Simulation summary

With r2SCAN, we obtain for K2NiF4-type Ba2ZrO4 a surface oxygen vacancy formation energy of 5.89 eV.
Calculations on the (31-1) Ta2Nb2C3 surface [C2/m, monoclinic] with BEEF-vdW, on RPBE's structures yield an E_ads of CO (BEEF-vdW) of -2.00 eV.
With r2SCAN, we obtain for a V_N^0 center in ordered Sc1.5In0.5N [P63/mmc, hexagonal] (N-rich) a defect formation energy of 5.01 eV.
With derived from a search for surface states (r2SCAN), we obtain for Mg2VN3 [Cmc21, orthorhombic] a fraction of the bulk semilocal band gap retained at the surface of 99 %.
Calculations on the (001) Zr2Fe3Ni4 surface [C2/m, monoclinic] with r2SCAN yield a surface energy per unit area of 2.05 J/m².
Calculations on YZr4N4 [Cm] with r2SCAN+rVV10 yield a net spin moment of 0.00 μ_B/atom.
With the study of a defect (r2SCAN, against HSE06's band edges), we obtain for a Na_i center in zircon-type ScPO4 [I41/amd, tetragonal] a ΔHf of the defect at EF = E_VBM + Eg/2 in its most favorable growth limit of 2.19 eV and a formation energy of the interstitial with the Fermi level at midgap, referenced to the pure element of 0.63 eV.
With r2SCAN, we obtain for the (101) surface of CaAl4S7 [Pmn21] a surface energy per unit area of 0.47 J/m².
As measured, CsAlO2 (Fd-3m) has a volume of 16.60 Å³/atom (diffraction). With r2SCAN+rVV10, we obtain for CsAlO2 [Fd-3m, cubic] a volume of 16.6 Å3/atom.
Calculations on the (011) ErFeIr surface [Imma, orthorhombic] with r2SCAN yield a work function of 3.30 eV.
With r2SCAN, we obtain for NiCuGa4 [I4/mcm] a mean energy for a set of vacant lattice sites of 0.74 eV.
With r2SCAN+rVV10, we obtain for BaCu2Al3 [Cmcm, orthorhombic] a bulk modulus B of 77 GPa.
With HSE06, we obtain for Ba3SiI2 [Fddd, orthorhombic] a calculated minimum direct band gap of 0.58 eV and a calculated E_gap with SO coupling of 0.57 eV.
In experiments on Ag3Sn (Pmmn), the volume is 18.49 Å³/atom (diffraction). Calculations on ε-Ag3Sn with r2SCAN yield a volume of 18.8 Å3/atom.
Calculations on a He_i center in HgZn2O3 [Fdd2, orthorhombic] with r2SCAN yield a He binding energy (one added atom) of -1.25 eV, a V(host + one He atom) − V(host) of 2.9 Å3 and a M_tot(host cell + one He atom) − M_tot(host cell) of 0.00 Bohr magnetons.
With r2SCAN+rVV10, against HSE06's band edges, we obtain for an As_i center in CsK2Au3Sb2 [R-3m, rhombohedral] an EA − EV of 0.81 eV and an energy separation between the deepest defect level and the nearest band edge of 0.54 eV.
With r2SCAN+rVV10, we obtain for CaSb2 [C2/m, monoclinic] a crystallographic density Dx of 5.11 g/cm3, an energy relative to competing phases of 102 meV per atom, a cohesive energy per atom of 3.23 eV per atom and a total density of states (TDOS) at EF of 0.32 per eV per atom.
Calculations on the (10-10) Tl3AsO4 surface [P63, hexagonal] with r2SCAN yield an ionization potential (IP) of 5.60 eV.
With HSE06, we obtain for ordered Mg0.6Cd0.4Se [I-4m2, tetragonal] a valence band complexity factor Nv*K* from HSE06 of 0.9, a HSE06 hole effective mass along the lightest direction of 0.88 m_0, a mh* in the heaviest direction (HSE06) of 7.17 m_0, a min[E_VB1(k) − E_VB2(k)] for the top two valence bands near the VBM (HSE06) of 0.08 eV, an assured hole complexity factor calculated with the HSE06 hybrid functional of 0.9 and an assured DOS mass md* for holes from HSE06 of 1.15 m_0.
With r2SCAN, we obtain for La5CuAg4 [P4/mmm] a crystallographic density Dx of 7.30 g/cm3, an energy relative to competing phases of 19 meV per atom, a cohesive energy per atom of 3.73 eV per atom and a total density of states (TDOS) at EF of 0.78 per eV per atom.
Calculations on K2Ga4O7 [P21/c] with r2SCAN+rVV10 yield a volume of 13.7 Å3/atom.
Calculations on Sr15NiGe16O48 [Imm2, orthorhombic] with r2SCANh yield a volume of 10.9 Å3/atom.
Calculations on the (10-3) Na2Ni3O5 surface [P-1, triclinic] with r2SCAN+U yield a H2O adsorption energy (ΔE_ads) at a cationic metal or metalloid center of -0.75 eV, a CO adsorption energy (ΔE_ads) at a cationic metal or metalloid center of -0.51 eV and a ΔΔE_ads(CO − H2O) at a metal/metalloid ion site of 0.23 eV.
With r2SCAN, we obtain for Zr6As2O [C2/m] a crystallographic density Dx of 7.11 g/cm3, an energy relative to competing phases of 38 meV per atom, a cohesive energy per atom of 6.06 eV per atom and a total density of states (TDOS) at EF of 0.54 per eV per atom.
With r2SCAN, we obtain for Zr2Ti2GaC3 [P63/mmc, hexagonal] a modulus of rigidity (G) of 134 GPa and a Young's modulus of elasticity of 318 GPa.
With r2SCAN, we obtain for Co2Pd [I4/mmm] a crystallographic density Dx of 10.07 g/cm3, an energy relative to competing phases of 64 meV per atom, a cohesive energy per atom of 4.47 eV per atom and a total density of states (TDOS) at EF of 0.80 per eV per atom.
Calculations on TiSnS2 [R-3m, rhombohedral] with r2SCAN yield a ΔEf of -1.11 eV per atom.
With derived from HSE06, and from the study of doping limits (r2SCAN, against HSE06's band edges), we obtain for Ruddlesden–Popper Sr3Ti2O7 [I4/mmm, tetragonal] an energy difference between the n-type and p-type doping limits of 3.52 eV.
Calculations on Li2ZnSnS4 [I-4, tetragonal] with r2SCAN yield a ΔEf of -1.05 eV per atom.
Calculations on CoAl4 [Cmmm, orthorhombic] with MS2 yield a crystallographic density Dx of 3.69 g/cm3 and a total density of states (TDOS) at EF of 0.20 per eV per atom.
Calculations on the (010) Ti2ZnN surface [Cmcm, orthorhombic] with learned potential, on a structure that it relaxed and DFT didn't yield a CO adsorption energy from a machine learning potential (structure relaxed with that potential, not DFT) of -1.10 eV.
Calculations on Ti4AgGaC2 [P63/mmc, hexagonal] with r2SCAN yield a volume of 13.9 Å3/atom.